formula; space group; theory; static refractive index n(0); optical dielectric constant; index of refraction at 589 nm; long-wavelength refractive-index anisotropy; 589 nm birefringence; Abbe value; experiment
monoclinic KTlZn₂Cl₈; C2/m; r²SCAN+rVV10 shifted to the HSE06 gap; 1.84; 3.37; 1.91; 0.042; 0.046; 12; -
orthorhombic MgSiO₃; Pna2₁; r²SCAN shifted to the HSE06 gap; 1.62; 2.62; 1.63; 0.003; 0.003; 81; "MgSiO3 (Pbca): electronic permittivity 2.76 (along a, 60 K, polarised infrared reflectance); MgSiO3 (enstatite): refractive index 1.66 (at 589 nm, single listed value); MgSiO3 (enstatite, Pbca): size of the birefringence 0.009 (single crystal, at 589 nm, natural mineral, gamma minus alpha)"